Compound  Symmetry  System  Functional  Remark  Result  lab value
anatase-type ZrO2  I4_1/amd  -1% biaxial strain in the (001) plane  PBEsol  -  volume 14.1 Å3/atom  unstrained ZrO2 (P21/c): volume = 11.73 Å³/atom (298 K, diffraction)
ordered AlAs0.5Sb0.5  P3m1  -2% biaxial strain in the (0001) plane  r2SCAN  -  a-axis lattice constant 4.095 angstrom; length of lattice vector c 20.88 angstrom; theoretical density 4.117 g cm⁻³; average nearest-neighbor distance ⟨dNN⟩ 2.511 angstrom; min. Sb–1NN distance 2.584 angstrom; distance from Sb to its farthest first-shell neighbor 2.665 angstrom  -
ordered W0.5Mo0.5O3  P4/nmm  +0.5% biaxial strain in the (001) plane  r2SCAN  -  a-axis lattice constant 5.321 angstrom; length of lattice vector c 7.998 angstrom; theoretical density 5.512 g cm⁻³; average nearest-neighbor distance ⟨dNN⟩ 1.815 angstrom; min. W–1NN distance 1.741 angstrom; distance from W to its farthest first-shell neighbor 1.908 angstrom  -
Pb2SSe  P4/mmm  -  LDA  -  theoretical density 8.268 g cm⁻³; average nearest-neighbor distance ⟨dNN⟩ 2.977 angstrom; a-axis lattice constant 4.210 angstrom; length of lattice vector c 5.955 angstrom; average distance from the Pb site to its 6 nearest neighbors 2.977 angstrom  -
NaOH  Pbcm  -  PBEsol  -  volume 9.6 Å3/atom  NaOH (P21/m): volume = 10.98 Å³/atom (diffraction)
HfLu  P-6m2  on the lattice of HfZr  WC  -  electronic DOS in a window of about ±0.2 eV centered on the Fermi energy 1.250 states/eV per atom; ⟨vF⟩ 2.857 10⁵ m/s  -
InGaZnO4  R3m  +1% biaxial strain in the (0001) plane  PET-MAD-S 1.6 (machine-learned potential)  -  volume 11.8 Å3/atom  -
ordered AlTe0.5S0.5  Fmmm  -  r2SCAN  -  volume 25.7 Å3/atom  -
RbPbI2Br  P4/mmm  at 2 GPa  PBE+D3  -  volume 43.6 Å3/atom  -
Pt5PdGe2Si  Amm2  -  PBEsol  -  E_f -0.53 eV atom⁻¹  -
CdSiCS  P3m1  -1.5% uniaxial strain along [0001], other dimensions held  PW91  -  calculated band gap Eg 0.82 eV  -
ZrTaC2  P4/mmm  -  r2SCAN  -  E_f -0.90 eV atom⁻¹  -
half-Heusler TaFeSb  F-43m  -  PBE  -  volume 17.6 Å3/atom  -
Nb3AlC2  P6_3/mmc  +2% biaxial strain in the (0001) plane, other dimensions held  r2SCAN  -  calculated band gap Eg 0.00 eV  -
GePbCSn  P3m1  +3% biaxial strain in the (0001) plane  PBEsol  doubtful  ⟨vF⟩ 3.521 10⁵ m/s  -
HgMnTe2  P-4m2  +1.5% biaxial strain in the (001) plane  SCAN  -  max. atomic spin moment ms 4.213 Bohr magnetons  -
body-centered cubic Nb  -  -  PBE  -  electronic DOS in a window of about ±0.2 eV centered on the Fermi energy 1.454 states/eV per atom; ⟨vF⟩ 5.812 10⁵ m/s  -
CoPd  Pm-3m  -  PBEsol  -  electronic DOS in a window of about ±0.2 eV centered on the Fermi energy 1.635 states/eV per atom; ⟨vF⟩ 2.394 10⁵ m/s; DOS spin polarization near EF -88.18 %; max. atomic spin moment ms 2.025 Bohr magnetons; total-energy difference E − E_P-6m2 104.1 meV per atom  CoPd (phase not stated): ordered moment = 1.97 μB (for Co, neutron diffraction)
NiAg3  Cmmm  -  r2SCAN  -  calculated band gap Eg 0.00 eV  -
ScGaAl2N4  P-42m  -  PBEsol  without LO-TO splitting  highest-frequency Γ mode without LO–TO splitting 699 cm⁻¹  -
Ge2As2Te5  P-3m1  +1.5% uniaxial strain along [11-20], other dimensions held  GLLB-SC  -  calculated band gap Eg 0.56 eV  -
Cd6ZnSTe6  Cm  -0.5% biaxial strain in the (100) plane  Stillinger-Weber (force field)  -  strain energy per atom 0.436 meV per atom; mean in-plane stress (negative in compression) -0.437 GPa  -
PtAgRu3  R3m  -  LDA  -  volume 14.1 Å3/atom  -
ordered W0.5Mo0.5Si2  P2  -  PBEsol  -  min. Si–1NN distance 2.546 angstrom; distance from Si to its farthest first-shell neighbor 2.678 angstrom  -
Hf2TiNiSi4  Pm  +1.8% shear strain between [100] and [010]  r2SCAN  -  average nearest-neighbor distance ⟨dNN⟩ 2.425 angstrom; min. Ni–1NN distance 2.233 angstrom; distance from Ni to its farthest first-shell neighbor 2.283 angstrom  -
TiSiC2  P6_3mc  -  LDA  -  conduction-band effective mass 0.33 m_e  -
ordered BaHf0.5Zr0.5O3  P4/mmm  -  PET-MAD-S 1.6 (machine-learned potential)  -  volume 14.7 Å3/atom  -
ordered In0.5Ga0.25Al0.25P  P3m1  P3m1 order with 40% unlike pairs  PBE  -  a-axis lattice constant 4.040 angstrom; length of lattice vector c 13.33 angstrom; theoretical density 3.968 g cm⁻³; average nearest-neighbor distance ⟨dNN⟩ 2.434 angstrom  -
anatase HfO2  I41/amd  -  PBEsol  -  total-energy difference E − E_Pca21 17.76 meV per atom  -
Ti3WCo8  R3m  -  MS2  doubtful: it includes the strain energy of another functional's geometry  E_f -0.23 eV atom⁻¹  -
KRbY2Cd2As4  Cm  -1.5% biaxial strain in the (001) plane  PBE  -  hole conductivity effective mass (directional harmonic mean) 0.413 m_e  -
ordered MoSe0.5S1.5  -  freestanding sheet, -0.8% biaxial strain in its plane  HSE06@PBE  -  calculated band gap Eg 2.19 eV  -